PBE+D3(BJ) gives a tetragonal Li2AgSn2(001) slab (space group I41/amd) (thickness t = 14.9 Å) (remark: doubtful: it includes the strain energy of another functional's geometry) a surface formation energy of 1.29 J m-2.
LDA gives rhombohedral GeCrTe3 (space group R-3) a magnetic moment per atom of 0.60 Bohr magnetons per atom. When it is measured, the net moment is 0.6 μB/atom (roughly, at 2 K, by SQUID magnetometry, on a single crystal).
PBEsol gives the (11-20) surface of GaAlN2 (space group R-3m) (5.9 Å film) an ionization potential (IP) of 4.66 eV.
PET-OMat-S (machine-learned potential) predicts that a tetragonal BaNi2PAs(100) slab (space group I4mm) (thickness t = 7.9 Å) has a surface formation energy of 0.59 J m-2.